crystal	space group	case	functional	volume [Å³/atom]	observed
B$_{2}$In$_{5}$NSb$_{6}$	R3m, no. 160	-	DFT-PBEsol	27.0	-
Br$_{6}$Cs$_{2}$Pb	Fm$\bar{3}$m, no. 225	-	DFT-r2SCAN	37.6	-
MnP-type NiSi	Pnma	+0.75% uniaxial strain along [010]	DFT-r2SCAN	11.9	unstrained NiSi (Pnma): volume = 12.09 Å³/atom (diffraction)
Ba$_{2}$ClP	R$\bar{3}$m, no. 166	-	optB88-vdW	35.8	volume = 35.15 Å³/atom (diffraction)